compound, symmetry, case, theory, remark, result, experimental value
MnFe, Cmme, -, WC, -, density of states N(E) averaged over approximately EF ± 0.2 eV 1.430 states/eV per atom; average vF 2.446 10⁵ m/s; DOS spin polarization near EF 43.49 %; maximum site-projected spin moment 2.132 Bohr magnetons, -
LiNbCoAl, P42/mmc, -, sX-LDA, -, maximum site-projected spin moment 2.250 Bohr magnetons, -
Ba3NiNb2O9, P-3m1, -, HSE06, -, magnetic moment 0.13 Bohr magnetons per atom, "saturation moment per atom = 0.1467 μB (polycrystal, in a saturating field, 1.4 K, high-field DC magnetization)"
Ni2Ru7, Immm, -, LDA, doubtful: it includes the strain energy of another functional's geometry, formation energy from the elements 0.14 eV per atom, -
Ca2Ir4ZnGa3, P-4m2, -, HSE06, -, calculated bandgap 0.00 eV, -
Fe3Pd5, P4/mmm, -, r2SCAN, -, density of states N(E) averaged over approximately EF ± 0.2 eV 0.580 states/eV per atom; DOS spin polarization near EF -58.67 %; maximum site-projected spin moment 3.254 Bohr magnetons, -
Pt2NiAl3, R3m, -, PET-OMat-S (machine-learned potential), -, lowest ω_opt(Γ) (< 0 if imaginary) 68.50 cm-1, -
AuBGeS4, I-4, -, HSE06, -, calculated bandgap 2.34 eV, -
SnGe3Se2Te2, R3m, "uniaxial strain ∥ [1-100]: -2.25%, transverse dimensions constant", r2SCAN+rVV10, doubtful: the gap is so narrow that the bands may be inverted, directional harmonic mean hole mass ⟨1/mh*⟩⁻¹ 0.154 m₀, -
MoCr4Al, F-43m, -, HSEsol, -, calculated bandgap 0.00 eV, -
Mo4S3SeTe4, P3m1, under biaxial strain of +1.5% in the (0001) plane, rev-vdW-DF2, -, atomic volume 22.1 A^3/atom, -
Rb3NaAu2Sb2, Pm, at the lattice parameters of K3NaAu2Sb2, v2-sregTM, doubtful, directional harmonic mean hole mass ⟨1/mh*⟩⁻¹ 1.461 m₀, -
Fe2Pt3Pd7, C2/m, strained +5.4% in shear between [010] and [100], HSE06, -, magnetic moment 0.90 Bohr magnetons per atom, -
In4Al2Sb3As3, P-4m2, under biaxial strain of +2.4% in the (001) plane, PBEsol, doubtful, RI at 589 nm 3.909; Im(ñ) at 589 nm 1.335, -
Sr3V2O8, R-3m, +1.5% uniaxial strain along [1-100], PBEsol, doubtful, directional harmonic mean hole mass ⟨1/mh*⟩⁻¹ 2.046 m₀, -
AgIrRh4Ni2Al8, Imm2, -, PBEsol, -, formation energy from the elements -0.78 eV per atom, -